Calculated properties

Calculations on cubic Laves phase YAl2 with r2SCAN, harmonic yield a minimum optical phonon frequency at q = 0 (r2SCAN, imaginary given as negative) of 163 cm⁻¹, a r2SCAN maximum zone-center phonon frequency without the nonanalytic correction of 391 cm⁻¹, an ω_min at cell-doubling q-points (r2SCAN, negative if imaginary) of 114 cm⁻¹, a wavenumber of the largest imaginary mode at the r²SCAN level (written as negative, 0 if absent) of 0 cm⁻¹, a max. phonon freq. (r2SCAN) of 391 cm⁻¹ and a r2SCAN phonon frequency averaged over all modes of 209 cm⁻¹. With r2SCAN, harmonic, we obtain for BeCN2 (#36) a minimum optical phonon frequency at q = 0 (r2SCAN, imaginary given as negative) of 273 cm⁻¹, a r2SCAN maximum zone-center phonon frequency without the nonanalytic correction of 1487 cm⁻¹, an ω_min at cell-doubling q-points (r2SCAN, negative if imaginary) of 64 cm⁻¹, a wavenumber of the largest imaginary mode at the r²SCAN level (written as negative, 0 if absent) of 0 cm⁻¹, a max. phonon freq. (r2SCAN) of 1630 cm⁻¹ and a r2SCAN phonon frequency averaged over all modes of 769 cm⁻¹. Calculations on Ac2HAsO2 (Imm2) with r2SCAN, harmonic yield a minimum optical phonon frequency at q = 0 (r2SCAN, imaginary given as negative) of 56 cm⁻¹, a r2SCAN maximum zone-center phonon frequency without the nonanalytic correction of 1900 cm⁻¹, an ω_min at cell-doubling q-points (r2SCAN, negative if imaginary) of 16 cm⁻¹, a wavenumber of the largest imaginary mode at the r²SCAN level (written as negative, 0 if absent) of 0 cm⁻¹, a max. phonon freq. (r2SCAN) of 2021 cm⁻¹ and a r2SCAN phonon frequency averaged over all modes of 311 cm⁻¹. With r2SCAN, harmonic, we obtain for NaHSO4 (#1) a minimum optical phonon frequency at q = 0 (r2SCAN, imaginary given as negative) of 88 cm⁻¹, a r2SCAN maximum zone-center phonon frequency without the nonanalytic correction of 3196 cm⁻¹, an ω_min at cell-doubling q-points (r2SCAN, negative if imaginary) of 25 cm⁻¹, a wavenumber of the largest imaginary mode at the r²SCAN level (written as negative, 0 if absent) of 0 cm⁻¹, a max. phonon freq. (r2SCAN) of 3272 cm⁻¹ and a r2SCAN phonon frequency averaged over all modes of 639 cm⁻¹. Calculations on GeCl2 (Fdd2) with r2SCAN, harmonic (remark: relaxed again to a c axis 15% longer than its try's) yield a minimum optical phonon frequency at q = 0 (r2SCAN, imaginary given as negative) of -34 cm⁻¹, a r2SCAN maximum zone-center phonon frequency without the nonanalytic correction of 321 cm⁻¹, an ω_min at cell-doubling q-points (r2SCAN, negative if imaginary) of -33 cm⁻¹, a wavenumber of the largest imaginary mode at the r²SCAN level (written as negative, 0 if absent) of -34 cm⁻¹ and a max. phonon freq. (r2SCAN) of 330 cm⁻¹. With r2SCAN, harmonic, we obtain for LiLuO2 (#141) (element: Li) a minimum optical phonon frequency at q = 0 (r2SCAN, imaginary given as negative) of 121 cm⁻¹, a r2SCAN maximum zone-center phonon frequency without the nonanalytic correction of 526 cm⁻¹, an ω_min at cell-doubling q-points (r2SCAN, negative if imaginary) of 65 cm⁻¹, a wavenumber of the largest imaginary mode at the r²SCAN level (written as negative, 0 if absent) of 0 cm⁻¹, a max. phonon freq. (r2SCAN) of 695 cm⁻¹ and a r2SCAN phonon frequency averaged over all modes of 299 cm⁻¹. With r2SCAN, harmonic, we obtain for ZnRu2Se4S (#29) a minimum optical phonon frequency at q = 0 (r2SCAN, imaginary given as negative) of 57 cm⁻¹, a r2SCAN maximum zone-center phonon frequency without the nonanalytic correction of 360 cm⁻¹, an ω_min at cell-doubling q-points (r2SCAN, negative if imaginary) of 27 cm⁻¹, a wavenumber of the largest imaginary mode at the r²SCAN level (written as negative, 0 if absent) of 0 cm⁻¹, a max. phonon freq. (r2SCAN) of 361 cm⁻¹ and a r2SCAN phonon frequency averaged over all modes of 207 cm⁻¹. Calculations on cubic CaF2 with r2SCAN, harmonic yield a minimum optical phonon frequency at q = 0 (r2SCAN, imaginary given as negative) of 262 cm⁻¹, a r2SCAN maximum zone-center phonon frequency without the nonanalytic correction of 328 cm⁻¹, an ω_min at cell-doubling q-points (r2SCAN, negative if imaginary) of 143 cm⁻¹, a wavenumber of the largest imaginary mode at the r²SCAN level (written as negative, 0 if absent) of 0 cm⁻¹, a max. phonon freq. (r2SCAN) of 476 cm⁻¹ and a r2SCAN phonon frequency averaged over all modes of 259 cm⁻¹. Experiment gives CaF2 (Fm-3m) a highest zone-centre phonon of 320 cm⁻¹ (fluorite, Raman spectroscopy). With r2SCAN+rVV10, harmonic, we obtain for IrPSe (#198) a minimum optical phonon frequency at q = 0 (r2SCAN, imaginary given as negative) of 131 cm⁻¹, a r2SCAN maximum zone-center phonon frequency without the nonanalytic correction of 426 cm⁻¹, an ω_min at cell-doubling q-points (r2SCAN, negative if imaginary) of 88 cm⁻¹, a wavenumber of the largest imaginary mode at the r²SCAN level (written as negative, 0 if absent) of 0 cm⁻¹, a max. phonon freq. (r2SCAN) of 436 cm⁻¹ and a r2SCAN phonon frequency averaged over all modes of 257 cm⁻¹. Calculations on Na4(O2)(OH)2 (Cmce) with r2SCAN+rVV10, harmonic yield a minimum optical phonon frequency at q = 0 (r2SCAN, imaginary given as negative) of 67 cm⁻¹, a r2SCAN maximum zone-center phonon frequency without the nonanalytic correction of 3729 cm⁻¹, an ω_min at cell-doubling q-points (r2SCAN, negative if imaginary) of 38 cm⁻¹, a wavenumber of the largest imaginary mode at the r²SCAN level (written as negative, 0 if absent) of 0 cm⁻¹, a max. phonon freq. (r2SCAN) of 3729 cm⁻¹ and a r2SCAN phonon frequency averaged over all modes of 534 cm⁻¹. With r2SCAN, harmonic, we obtain for TiH3 (#194) a minimum optical phonon frequency at q = 0 (r2SCAN, imaginary given as negative) of 173 cm⁻¹, a r2SCAN maximum zone-center phonon frequency without the nonanalytic correction of 1546 cm⁻¹, an ω_min at cell-doubling q-points (r2SCAN, negative if imaginary) of 114 cm⁻¹, a wavenumber of the largest imaginary mode at the r²SCAN level (written as negative, 0 if absent) of -127 cm⁻¹ and a max. phonon freq. (r2SCAN) of 1624 cm⁻¹. With r2SCAN, harmonic, we obtain for Sr2Sc2(B2O5)(BO3)2 (P-1) a minimum optical phonon frequency at q = 0 (r2SCAN, imaginary given as negative) of 63 cm⁻¹, a r2SCAN maximum zone-center phonon frequency without the nonanalytic correction of 1367 cm⁻¹, an ω_min at cell-doubling q-points (r2SCAN, negative if imaginary) of 33 cm⁻¹, a wavenumber of the largest imaginary mode at the r²SCAN level (written as negative, 0 if absent) of 0 cm⁻¹, a max. phonon freq. (r2SCAN) of 1490 cm⁻¹ and a r2SCAN phonon frequency averaged over all modes of 510 cm⁻¹.